dizirconium silicide (Zr$_{2}$Si) (I4/mcm), +4.5% equibiaxial strain in (001), other strain components zero by revPBE -> density of electronic states g(E) within roughly 0.2 eV on either side of the Fermi level 0.492 states/eV per atom
NbW$_{2}$Si$_{6}$ (Fmmm), uniaxial [001] strain of -2% by PBEsol -> volume per atom 14 A^3/atom
NiTi$_{2}$ (Fm$\bar{3}$m), in the unit cell of NiCu$_{2}$ by PBEsol -> lowest q = 0 optical phonon frequency ν$_{opt}$ (minus sign if imaginary) 317.7 cm^-1
magnesium dititanate (MgTi$_{2}$O$_{5}$) (Cmc2$_{1}$) by WC -> computed smallest direct gap 2.813 eV [experiment: MgTi2O5 (pseudobrookite, Cmcm): band gap = 3.4 eV]
Zr5S8Se2 (P-3m1) by PBE+D3(BJ) -> heat of formation -1.6 eV/atom
paraelectric lithium niobate by AM05 -> volume per atom 11 A^3/atom [experiment: volume = 10.29 Å³/atom (diffraction)]
W$_{2}$MoVS$_{8}$ (Pmm2) by PBE+D3(BJ) -> volume per atom 17 A^3/atom
rock-salt MgS (Fm-3m), +1% biaxial strain in the (001) plane by PBEsol -> static k value 16 [experiment: unstrained MgS (rock salt, Fm-3m): static permittivity = 11]